Computed values

compound; symmetry; system; experiment; functional; remark; result
SnMgO2; -; sheet, -3% uniaxial strain along a shortest lattice vector; -; optB88-vdW; doubtful; electron affinity 1.68 eV
thortveitite-type Mg2O7P2; -; biaxially strained by +0.8% in the (001) plane; unstrained Mg2O7P2 (C2/m): volume = 10.69 Å³/atom (diffraction); MACE-MPA-0 (machine-learned potential); -; volume 11.1 Å³ per atom
CsCl-type AlFe; -; 5 GPa; AlFe (Pm-3m) at ambient pressure: ordered moment = 0 μB (for Fe); LDA; -; "density of states within about 0.2 eV of the Fermi level 1.033 states/eV per atom; mean Fermi velocity 3.332 10⁵ m/s; spin polarisation near the Fermi level -72.87 %; largest spin moment on one atom 0.782 μB"
monoclinic Ge2MgN4Sn; #8; -; -; r²SCAN; -; mean distance from the Mg site to its 3 nearest neighbours 2.095 Å
tetragonal IScSe2Sn; #119; -; -; MACE-MPA-0 (machine-learned potential); without LO-TO splitting; top optical phonon 223 cm⁻¹
willemite-II Si3N4; I-43d; -1.5% biaxial strain in the (001) plane, other dimensions held; unstrained Si3N4 (amorphous): band gap = 5.0 eV (stoichiometric); GFN1-xTB (tight binding); -; calculated band gap 4.66 eV
GeS; -; sheet; -; vdW-DF-C09; -; electron affinity 3.31 eV
LaIn2N3; P-3m1; -; -; PBE; without LO-TO splitting; top optical phonon 507 cm⁻¹
MnCoIn; F-43m; -; -; PBEsol; -; "density of states within about 0.2 eV of the Fermi level 1.283 states/eV per atom; mean Fermi velocity 2.220 10⁵ m/s; spin polarisation near the Fermi level -66.69 %; largest spin moment on one atom 3.426 μB"
trigonal F2Zn; #152; -; -; GLLB-SC; -; mean electron mass 0.62 electron masses
tetragonal AgAl9CuIr; #99; -; -; PBEsol; -; energy of formation -0.15 eV per atom
FeRu; P4/mmm; -1% uniaxial strain along [100]; -; SevenNet-l3i5 (machine-learned potential); -; lowest optical phonon at the zone centre (negative if imaginary) 102.3 cm⁻¹
orthorhombic Ge3LiO4; #65; 20 GPa; -; PBE; -; density of states within about 0.2 eV of the Fermi level 0.195 states/eV per atom
monoclinic MnPS3; #12; shear strain of +1.8% between the [010] and [100] directions; unstrained MnPS3 (monoclinic, C2/m): optical gap = 3.0 eV; rev-vdW-DF2; -; calculated band gap 0.93 eV
T1-phase NaNbO3; #63; -; NaNbO3 (Pbcm): smallest direct gap = 4.45 eV (295 K, spectroscopic ellipsometry); WC; -; calculated smallest direct gap 1.726 eV
trigonal Cu2InO4Sc; #164; same cell size and shape as Cu2InAlO4; -; PBEsol; -; lowest optical phonon at the zone centre (negative if imaginary) 26.39 cm⁻¹
orthorhombic AsGaInSb; #25; -; -; PBEsol; -; energy of formation -0.13 eV per atom
cubic AlTe8V4; #216; -; -; r²SCAN; doubtful; "density of states within about 0.4 eV of the Fermi level 0.357 states/eV per atom; spin polarisation near the Fermi level 85.80 %"
trigonal CdMgSSe; #156; -; -; PET-OMat-S+D3(BJ) (machine-learned potential); -; volume 25.5 Å³ per atom
tetragonal C2WZr; #123; -; -; PET-OMat-S (machine-learned potential); -; lowest optical phonon at the zone centre (negative if imaginary) 156.2 cm⁻¹
trigonal C2GePb; #156; -; -; PBEsol; -; energy of formation 1.06 eV per atom
tetragonal Ge5Si3Sn2; #119; -; -; SevenNet-l3i5 (machine-learned potential); -; volume 24.6 Å³ per atom
orthorhombic As2BaCoCu; #22; -; -; PBE; -; energy of formation -0.50 eV per atom
rhombohedral HfLa2O6Pb; #148; 3 GPa; -; PBEsol+SOC; -; hole mass (harmonic mean over directions) 0.857 m_e
monoclinic O9Pb3Ti2Zr; #6; -; -; PBEsol; -; "shortest distance from Pb to its first shell of neighbours 2.432 Å; longest distance from Pb to its first shell of neighbours 2.910 Å"
orthorhombic FeLiNbO4; #74; -; -; optB88-vdW; doubtful: the run may have ended in a false, metastable or unconverged electronic or spin state; "density of states within about 0.4 eV of the Fermi level 0.640 states/eV per atom; spin polarisation near the Fermi level 2.25 %; largest spin moment on one atom 1.600 μB"
monoclinic Br6CsGe2K; #6; -; -; PBEsol; doubtful; hole mass (harmonic mean over directions) 2.018 m_e
ScPb2VO6; P4/mmm; -; -; PET-OMat-S (machine-learned potential); -; elastic constant C44 25.24 GPa
InGaAlN3; Cm; -; -; PET-MAD-S 1.6 (machine-learned potential); -; "shear modulus (Hill average) 95.08 GPa; Young's modulus (Hill average) 242.3 GPa"
dolomite-type B2BaO6Ti; #148; -; -; WC; -; energy of formation -2.94 eV per atom
hexagonal CLi4OTe6; #189; -; -; PBE; -; "lattice constant a 6.422 Å; lattice constant c 7.940 Å; density 4.809 g/cm³; mean distance to the nearest neighbour 2.388 Å"
orthorhombic NbScSi2; #38; same cell size and shape as ScNbGe2; -; PBE+D2; -; "density of states within about 0.2 eV of the Fermi level 0.621 states/eV per atom; mean Fermi velocity 3.547 10⁵ m/s"